Calculated properties

compound; space group; case; expt.; method; remark; result
ordered VGe0.5Si1.5; Amm2; -; -; DFT-PBEsol; -; ΔHf -0.43 eV atom⁻¹
Ca2RuNiGe2; P-4m2; -; -; DFT-PBEsol; -; mean atomic volume 19.2 Å³ per atom
Cd2Sn2ZnSe5; R3m; -; -; DFT-PBEsol; without LO-TO splitting; maximum zone-center phonon frequency (no LO-TO splitting) 207 cm-1
CaPbScIn; F-43m; -; -; hybrid DFT (HSE06); -; mean atomic volume 26.4 Å³ per atom
Pd6CuNiZn4; I4/mmm; -; -; r2SCAN+rVV10; doubtful: a missing or small moment may come from starting with too little spin, or none; mean atomic volume 13.4 Å³ per atom
SrSnCl6; Fm-3m; -; -; DFT-PBEsol; -; isotropic Poisson ratio (VRH) 0.348
In2AlP2Bi; P-3m1; -; -; PBEsol+D3; -; density of states N(E) averaged over approximately EF ± 0.2 eV 0.357 states/eV per atom
MgBePb2As4; I-4; -; -; DFT (r2SCAN); -; lowest zone-centre optic mode frequency (negative when imaginary) 52.56 cm-1
BaSr3S4; Cmmm; -; -; DFT (r2SCAN); -; "lowest zone-centre optic mode frequency (negative when imaginary) 77.98 cm-1; average κL at 300 K 6.295 W/(m K); average lattice thermal conductivity of the isotopically pure crystal at 300 K 6.330 W/(m K)"
B2PAs; Pmc21; -1.2% biaxial strain in the (001) plane; -; hybrid DFT (HSE06); -; computed electronic band gap 1.54 eV
TiAgAl2; Fm-3m; -; -; DFT (r2SCAN); -; "density of states N(E) averaged over approximately EF ± 0.2 eV 0.794 states/eV per atom; mean magnitude of the group velocity on the Fermi surface 3.020 10⁵ m/s"
ZrPdSi; Pnma; -; -; hybrid DFT (HSE06); doubtful: it includes the strain energy of another functional's geometry; ΔHf -1.16 eV atom⁻¹
ordered AlAs0.5Sb0.5; P-4m2; -1% uniaxial strain along [110]; -; DFT-PBEsol; -; "strain energy per atom 0.499 meV per atom; tension-positive uniaxial stress -0.607 GPa"
ordered Sn0.6Si0.3Ge0.1; R3m; -; -; DFT (r2SCAN); -; "volumetric mass density 4.964 g/cc; mean nearest-neighbor separation 2.591 angstrom; unit cell dimension a 4.350 angstrom; length of lattice vector c 53.23 angstrom; average distance from Ge to its 4 nearest neighbors 2.593 angstrom; average distance from Si to its 4 nearest neighbors 2.617 angstrom"
Hf2SnSe4Te2; C2/m; -; -; DFT (LDA); -; computed electronic band gap 0.00 eV
Mg2ScNbO6; R3; -; -; hybrid DFT (HSE06); -; computed electronic band gap 5.40 eV
ordered Sc0.2Al0.8N; I-4m2; -2.25% uniaxial strain along [100]; -; DFT (r2SCAN); -; mean atomic volume 11.0 Å³ per atom
NiAs-type TiAs; -; +3% shear strain between [11-20] and [1-100]; -; DFT-PBEsol; -; "density of states N(E) averaged over approximately EF ± 0.2 eV 0.791 states/eV per atom; mean magnitude of the group velocity on the Fermi surface 3.012 10⁵ m/s; free-carrier plasma energy averaged over all directions 3.411 eV; ρ × λ (directional average) 13.25 10⁻¹⁶ Ω m²; strain energy per atom 2.560 meV per atom; stress in shear 1.616 GPa"
Sr3SiO5; I4/mcm; -; -; optB88-vdW; doubtful: it includes the strain energy of another functional's geometry; ΔHf -3.27 eV atom⁻¹
CdCoS2; P-4m2; -; -; rVV10; not the ground state; lowest zone-centre optic mode frequency (negative when imaginary) 69.26 cm-1
LiInMn2Sn2; Imma; -; -; hybrid DFT (HSE06); doubtful; spin polarization near EF 15.09 %
SnGeSe3; P2_1/c; -; -; rVV10; -; ΔHf -0.32 eV atom⁻¹
Hf2CP; P6_3/mmc; -; -; DFT (r2SCAN); -; mean atomic volume 15.2 Å³ per atom
NiRh5; P-6m2; -; -; hybrid DFT (HSE06); -; computed electronic band gap 0.00 eV
Cu3PS4; Pmn2_1; +0.8% biaxial strain in the (001) plane; unstrained Cu3PS4 (Pmn21): volume = 17.52 Å³/atom (diffraction); DFT (r2SCAN); -; mean atomic volume 17.3 Å³ per atom
WCuAl; P3_112; -; -; mBEEF; -; mean atomic volume 13.9 Å³ per atom
KBeP; P63/mmc; -; -; DFT (r2SCAN); -; "lowest zone-centre optic mode frequency (negative when imaginary) 94.95 cm-1; average κL at 300 K 15.23 W/(m K); 300 K lattice thermal conductivity (LTC) transverse to the c axis 20.08 W/(m K); κph ∥ c at 300 K 5.542 W/(m K); average lattice thermal conductivity of the isotopically pure crystal at 300 K 15.51 W/(m K)"
MgSe2; I4/mcm; -; -; hybrid DFT (HSE06); -; computed lowest direct bandgap 1.008 eV
KRbNa2S2; P4mm; -; -; DFT (r2SCAN); -; mean atomic volume 26.8 Å³ per atom
Cd4Zn3Te7; R3m; -; -; PET-OMat-S (machine-learned potential); -; mean atomic volume 33.4 Å³ per atom
In2Ga2S5Se; C2; -3% uniaxial strain along [100]; -; DFT-PBEsol; -; lowest zone-centre optic mode frequency (negative when imaginary) 55.95 cm-1
Sn3SSe5; P3m1; on the lattice of Pt3SSe5; -; rVV10; -; lowest zone-centre optic mode frequency (negative when imaginary) 43.42 cm-1